Computed values

According to PET-OMat-S (machine-learned potential), O$_{6}$SrWZr in P312, no. 149 (remark: without LO-TO splitting) has a highest optical phonon frequency at Γ of 757 cm-1. According to PET-OMat-S (machine-learned potential), Al$_{2}$CuRh in P4/mmm, no. 123 (remark: without LO-TO splitting) has a highest optical phonon frequency at Γ of 344 cm-1. At the Tersoff (force field) level, Ge7Si in P-4m2 (+2% uniaxial strain along [100]) (remark: without LO-TO splitting) shows a highest optical phonon frequency at Γ of 428 cm-1. According to PET-MAD-S 1.6 (machine-learned potential), Cd3HgS2Te2 in Pmm2 (remark: without LO-TO splitting) has a highest optical phonon frequency at Γ of 252 cm-1. At the MACE-MPA-0 (machine-learned potential) level, As$_{3}$Be$_{4}$Cs in P4/mmm, no. 123 (remark: without LO-TO splitting) shows a highest optical phonon frequency at Γ of 526 cm-1. According to PBEsol, CoCu$_{3}$Mg$_{4}$ in P4/mmm, no. 123 (remark: without LO-TO splitting) has a highest optical phonon frequency at Γ of 307 cm-1. At the PET-OMat-S (machine-learned potential) level, Cs4Ag4Tl4BiSb3 in R3m (remark: without LO-TO splitting) shows a highest optical phonon frequency at Γ of 137 cm-1. At the PBEsol level, Cd$_{2}$Hg$_{2}$S$_{3}$Se in Pm, no. 6 (remark: without LO-TO splitting) shows a highest optical phonon frequency at Γ of 281 cm-1. According to PET-MAD-S 1.6 (machine-learned potential), Ba$_{4}$Hf$_{3}$Te$_{10}$ in I4/mmm, no. 139 (remark: without LO-TO splitting) has a highest optical phonon frequency at Γ of 176 cm-1. At the MACE-MPA-0 (machine-learned potential) level, AlTe$_{6}$Y$_{3}$ in R$\bar{3}$, no. 148 (remark: without LO-TO splitting) shows a highest optical phonon frequency at Γ of 211 cm-1. At the PBEsol level, InMnZr$_{2}$ in P4/mmm, no. 123 (remark: without LO-TO splitting) shows a highest optical phonon frequency at Γ of 215 cm-1. At the MACE-MPA-0 (machine-learned potential) level, Mg$_{2}$Ni$_{2}$Si$_{3}$ in C2/m, no. 12 (remark: without LO-TO splitting) shows a highest optical phonon frequency at Γ of 334 cm-1. At the PET-OMat-S (machine-learned potential) level, MgNiPdSc in F$\bar{4}$3m, no. 216 (remark: without LO-TO splitting) shows a highest optical phonon frequency at Γ of 279 cm-1. According to rev-vdW-DF2, 1T-PtSe2 in P-3m1 (remark: without LO-TO splitting) has a highest optical phonon frequency at Γ of 213 cm-1. According to PET-OMAD-S (machine-learned potential), Al$_{3}$As$_{2}$B$_{4}$N$_{5}$ in Imm2, no. 44 (remark: without LO-TO splitting) has a highest optical phonon frequency at Γ of 991 cm-1. At the PET-MAD-S 1.6 (machine-learned potential) level, Ag2LaYS4 in I-4m2 (remark: without LO-TO splitting) shows a highest optical phonon frequency at Γ of 295 cm-1. At the PET-OMAD-S (machine-learned potential) level, Ge$_{2}$PbS$_{3}$ in P$\bar{3}$m1, no. 164 (remark: without LO-TO splitting) shows a highest optical phonon frequency at Γ of 243 cm-1. According to SevenNet-0 (machine-learned potential), Fe$_{4}$IrTi$_{5}$ in P4/mmm, no. 123 (remark: without LO-TO splitting) has a highest optical phonon frequency at Γ of 290 cm-1. According to r2SCAN, CrMn$_{3}$ in Pm$\bar{3}$m, no. 221 (remark: without LO-TO splitting) has a highest optical phonon frequency at Γ of 348 cm-1. According to MEAM (force field), AlCo$_{7}$ in Fm$\bar{3}$m, no. 225 (remark: without LO-TO splitting) has a highest optical phonon frequency at Γ of 311 cm-1. At the rVV10 level, urea (CH$_{4}$N$_{2}$O) in P$\bar{4}$2$_{1}$m, no. 113 (remark: without LO-TO splitting) shows a highest optical phonon frequency at Γ of 3472 cm-1. In experiments on CH4N2O (P-421m), the highest zone-centre phonon is 3453 cm⁻¹ (film, FTIR transmission). At the PBEsol level, Ga2Al5Sb7 in R3m (remark: without LO-TO splitting) shows a highest optical phonon frequency at Γ of 327 cm-1. At the MACE-MPA-0 (machine-learned potential) level, HgNa$_{2}$SSe$_{3}$Si in Cm, no. 8 (remark: without LO-TO splitting) shows a highest optical phonon frequency at Γ of 482 cm-1. According to PBEsol, AlAsGa$_{2}$N$_{2}$ in C222$_{1}$, no. 20 (remark: without LO-TO splitting) has a highest optical phonon frequency at Γ of 623 cm-1. At the PET-OMat-S (machine-learned potential) level, AsCo$_{3}$O$_{8}$ in R$\bar{3}$m, no. 166 (remark: without LO-TO splitting) shows a highest optical phonon frequency at Γ of 647 cm-1. At the PET-OMat-S (machine-learned potential) level, PbZn6Te7 in R3m (remark: without LO-TO splitting) shows a highest optical phonon frequency at Γ of 178 cm-1. According to LDA, MnOs6Ga in P-6m2 (remark: without LO-TO splitting) has a highest optical phonon frequency at Γ of 258 cm-1. According to SevenNet-0 (machine-learned potential), AlKMg$_{2}$Te$_{4}$ in I$\bar{4}$2m, no. 121 (remark: doubtful: it relaxed to a cell whose proportions differ from the given one's by over 8%; without LO-TO splitting) has a highest optical phonon frequency at Γ of 290 cm-1. According to HSE06, AuBaGaPd in R3m, no. 160 (remark: without LO-TO splitting) has a highest optical phonon frequency at Γ of 170 cm-1. At the PET-OMAD-S (machine-learned potential) level, Ir$_{2}$Nb$_{3}$ in P4/mmm, no. 123 (remark: without LO-TO splitting) shows a highest optical phonon frequency at Γ of 222 cm-1. At the rVV10 level, HfSe$_{3}$TaTe in P3m1, no. 156 (remark: without LO-TO splitting) shows a highest optical phonon frequency at Γ of 224 cm-1. At the PBEsol level, AgCdCsS$_{2}$ in I$\bar{4}$m2, no. 119 (remark: without LO-TO splitting) shows a highest optical phonon frequency at Γ of 254 cm-1.